First-principles data

GGA-PBEsol gives Zr2HfSiN4 in Pmm2 an electronic density of states near the Fermi level (within about 0.2 eV) of 0.232 states/eV per atom.

PET-OMat-S (machine-learned potential) gives CoMnB2 in Pmn2_1 (under uniaxial strain of +0.5% in the [100] direction) a strain energy of 0.205 meV/atom and a stress along the uniaxial loading direction (positive for tension) of 1.625 GPa.

PET-OMat-S (machine-learned potential) predicts that HfTi2CN2 in Immm (remark: without LO-TO splitting) has an ω_max(Γ) of 671 1/cm.

rigid-ion Morse (force field) gives ordered Mg1.5Zn0.5SiO4 in R-3m a B_0 of 186 GPa.

r²SCAN predicts that Y2MnCoO6 in P-6m2 (remark: not the ground state) has a net magnetization of 0.78 Bohr magnetons per atom.

GGA-PBE gives MnFePt6 in P4/mmm (+2% biaxial strain in the (001) plane) a lattice parameter a of 3.994 Å, a lattice parameter c of 7.665 Å, a density of 17.40 g/cc, a mean distance to the closest neighbouring atom of 2.759 Å, a shortest Pt–X distance (X in the first shell) of 2.750 Å and a longest Pt bond length in the first coordination shell of 2.824 Å.

HSE06@PBE predicts that ζ-niobium pentoxide has a calculated minimum vertical band gap of 4.685 eV. In experiments on Nb2O5 (orthorhombic T-phase, Pbam), the band gap is 3.42 eV (powder, UV-vis spectroscopy).

GGA-PBEsol gives Bi2MnCd in P4/nmm an average volume per atom of 23.7 A^3/atom.

GGA-PBE predicts that BaTiO3 (barium titanate) in Amm2 (under uniaxial strain of +3% in the [010] direction) has a softest optical mode frequency at q = 0 (negative if unstable) of 130.3 1/cm, a relative permittivity ε_r (electronic contribution, averaged over directions) of 5.288 and a zero-frequency electronic refractive index (directional average) of 2.300. Measurements on unstrained BaTiO3 (P4mm) find an electronic permittivity of 5.76 (square of refractive index). Measurements on unstrained BaTiO3 (orthorhombic, Amm2) find a refractive index of 2.395 (at 589 nm, least principal value).

vdW-DF-C09 gives W2SSe3 in P-3m1 (remark: doubtful: it includes the strain energy of another functional's geometry) a formation energy from the elements of -0.67 eV per atom.

revPBE predicts that SnGe in Imm2 (+1.2% uniaxial strain along [010]) has an average volume per atom of 31.7 A^3/atom.

r²SCAN predicts that ordered Hg0.5Zn0.5S in Cm (under uniaxial strain of +1.5% in the [010] direction) has an electron effective mass of 0.11 m_0.

r²SCAN gives ordered AlAs0.5Sb0.5 in P3m1 a calculated bandgap of 0.78 eV.

GGA-PBEsol predicts that CuAl2 in P4/mmm has an average volume per atom of 15.9 A^3/atom. In the lab, CuAl2 (I4/mcm) shows a volume of 14.96 Å³/atom (diffraction).

r²SCAN predicts that cubic FeVSb (at the lattice parameters of NbFeSb) has a softest optical mode frequency at q = 0 (negative if unstable) of 183.0 1/cm.

GGA-PBEsol gives ordered Sn0.4Si0.6 in Cm (+2% biaxial strain parallel to (001)) a lattice parameter a of 21.95 Å, a lattice parameter b of 4.236 Å, a lattice parameter c of 5.789 Å, a density of 4.124 g/cc, a mean distance to the closest neighbouring atom of 2.482 Å and a shortest Sn–X distance (X in the first shell) of 2.588 Å.

PBE+D3(BJ) predicts that ordered MoS0.5Se1.5 in P3m1 has a lattice parameter a of 3.244 Å, a lattice parameter c of 12.56 Å, a density of 6.686 g/cc and a mean distance to the closest neighbouring atom of 2.486 Å.

rSCAN predicts that AgScV2O6 in P4/mmm has an electronic density of states near the Fermi level (within about 0.2 eV) of 0.306 states/eV per atom and a spin polarization ratio near the Fermi energy of 95.81 %.

r²SCAN predicts that Hg3Mg3S5Se in P3m1 has an average volume per atom of 24.9 A^3/atom.

GGA-PBEsol predicts that ordered MoSe1.25Te0.75 in Pm (remark: doubtful: it includes the strain energy of another functional's geometry) has a formation energy from the elements of -0.49 eV per atom.

GGA-PBEsol predicts that Sr2NaSiI in P4mm has an elastic modulus C44 of 1.92 GPa and a ν_VRH of 0.289.

GGA-PBEsol gives Lu in P63/mmc a density of 10.53 g/cc, a mean distance to the closest neighbouring atom of 3.338 Å, a lattice parameter a of 3.449 Å, a lattice parameter c of 5.358 Å and a ⟨d⟩ from the Lu site to its 12 NNs of 3.394 Å. Measurements on it find a density of 9.84 g/cm³ (α, hcp, 293 K) and a = 3.5, c = 5.55 Å (cph).

LAK gives an isolated sheet of SnTiF8 (strained +1% along both in-plane axes) a conduction band minimum below the vacuum level of 6.82 eV.

PW91 predicts that Al3P2As in P3m1 has a hole effective mass m_h* harmonically averaged over directions of 0.319 m_0.

GGA-PBEsol gives AlZnScO4 in R3m (-2% biaxial strain parallel to (0001)) a lattice strain perpendicular to the (0001) planes of 1.704 %.

r²SCAN predicts that TiSiC2 in P3m1 (+3% biaxial strain parallel to (0001)) has a calculated minimum vertical band gap of 1.749 eV.

rev-vdW-DF2 predicts that h-boron nitride (P63/mmc starting geometry) has a calculated bandgap of 3.49 eV. Experiment gives it a band gap of 6.1 eV (h-BN).

vdW-DF-cx predicts that ordered Ba0.5Ca0.5TiO3 in P4/mmm has a calculated minimum vertical band gap of 2.112 eV.

LDA predicts that Co3Pt2Fe3 in P-4m2 has an electronic density of states near the Fermi level (within about 0.2 eV) of 1.100 states/eV per atom, a spin polarization ratio near the Fermi energy of -43.87 % and a highest spin magnetic moment among all atomic sites of 2.646 μB.

PET-OMAD-S (machine-learned potential) predicts that Sn3CGe2 in I-4m2 (+4.5% uniaxial strain along [110]) has a strain energy of 9.193 meV/atom and a stress along the uniaxial loading direction (positive for tension) of 2.910 GPa.

LDA (VWN) predicts that ordered MnGeSe1.5Te0.5 in Pm has a net magnetization of 1.18 Bohr magnetons per atom.

HSE06@PBE predicts that SrC2N2S2 in C2/c (-1% biaxial strain in the (001) plane) has a calculated bandgap of 5.01 eV.